DFT results

Within MACE-MPA-0 (machine-learned potential), MnFe7B4 in Cmm2 (remark: without LO-TO splitting) is found to have a maximum zone-center phonon frequency (no LO-TO splitting) of 519 cm⁻¹.

LaAlSi in I41md (-1% biaxial strain in the (001) plane) was studied in DFT (PBE), where its volume per atom equals 22.6 Å3/atom.

Within DFT (PBE), 4H-SiC in P63mc (started as P63mc (form 1)) is found to have a ρ of 3.172 g/cm3, an avg. NN distance r<sub>NN</sub> of 1.894 angstrom, an a-axis lattice constant of 3.094 angstrom, a lattice constant c of 10.13 angstrom and a minimum pair distance r<sub>min</sub> around Si sites of 1.893 angstrom. Experiment gives it a density of 3.2 g/cm³ (4H) and a = 3.08 Å (4H, may contain about 1 at% Al, X-ray diffraction).

trigonal selenium was studied in DFT (PBE), where its softest optical mode frequency at q = 0 (negative if unstable) equals 91.33 cm⁻¹.

Within DFT (PBEsol), calcite-type chromium borate (FM state) is found to have an a-axis lattice constant of 4.571 angstrom, a lattice constant c of 14.18 angstrom, a ρ of 4.302 g/cm3 and an avg. NN distance r<sub>NN</sub> of 1.503 angstrom. As measured, CrBO3 (R-3c) has a = 4.573, c = 14.23 Å (diffraction).

Within DFT (r2SCAN), MgZn<sub>7</sub>S<sub>6</sub>Se<sub>2</sub> in P3m1 (+1.5% biaxial strain parallel to (0001)) is found to have an a-axis lattice constant of 3.939 angstrom, a lattice constant c of 25.15 angstrom, a ρ of 4.091 g/cm3, an avg. NN distance r<sub>NN</sub> of 2.363 angstrom, a minimum first-shell distance around Zn of 2.331 angstrom and a longest Zn bond length in the first coordination shell of 2.458 angstrom.

Within WC, orthorhombic ditungsten carbide is found to have a formation energy from the elements of -0.10 eV atom⁻¹. Measurements on W2C (P-3m1) find a formation enthalpy of -26.4 kJ/mol (298 K).

Within CHGNet 0.3.0+D3(BJ) (machine-learned potential), indium monosulfide in R3m is found to have a volume per atom of 26.1 Å3/atom. Measurements on InS (Pnnm) find a volume of 23.29 Å³/atom (diffraction).

Within DFT (PBEsol), Ag<sub>3</sub>Zn<sub>3</sub>Sn<sub>2</sub> in Pm (+1% (010) biaxial strain, out-of-plane dimension fixed) is found to have a DOS near E<sub>F</sub> (about ±0.2 eV) of 0.295 states/eV per atom, an energy difference ΔE with respect to the unstrained lattice of 1.623 meV atom⁻¹ and a mean biaxial stress (tension positive) of 1.584 GPa.

Within DFT (PBE), Mn<sub>3</sub>SnC in Pm-3m (+2% (001) biaxial strain, out-of-plane dimension fixed) is found to have an avg. NN distance r<sub>NN</sub> of 2.130 angstrom, a minimum first-shell distance around Mn of 1.948 angstrom and a longest Mn bond length in the first coordination shell of 1.986 angstrom.

Within hybrid DFT (HSE06), ordered In<sub>0.5</sub>Ga<sub>0.5</sub>P in P-4m2 (at the lattice parameters of InGaAs<sub>2</sub>) is found to have a calculated bandgap energy of 1.10 eV. When unstrained In0.5Ga0.5P (alloy, F-43m) is measured, the band gap is 1.98 eV.

zirconium germanate in Cmmm was studied in DFT (PBEsol), where its electron effective mass equals 0.33 m_e.

NiAs-type scandium monotelluride was studied in DFT (PBEsol), where its ρ equals 5.813 g/cm3, its avg. NN distance r<sub>NN</sub> equals 2.911 angstrom, its a-axis lattice constant equals 4.061 angstrom, its lattice constant c equals 6.901 angstrom and its average distance from the Sc site to its 8 nearest neighbors equals 3.046 angstrom. When it is measured, the density is 5.65 g/cm³ (hexagonal, 298 K) and a = 4.12, c = 6.748 Å (NiAs type, 298 K).

An ultrathin sheet of ordered Sn<sub>0.5</sub>Ge<sub>0.5</sub>Se<sub>2</sub> (biaxial in-plane strain ε = -2.4%) was studied in HSEsol (remark: doubtful: the step to a band edge, which was taken from another method's bands, may not hold here), where its conduction band minimum below the vacuum level equals 5.30 eV.

Within DFT (PBE), LiBiGe2O6 in P4/mmm is found to have a softest optical mode frequency at q = 0 (negative if unstable) of -226.3 cm⁻¹.

Within DFT-LDA, Mn2FePdNi12 in Pmmm is found to have a net magnetic moment μ of 0.97 Bohr magnetons per atom.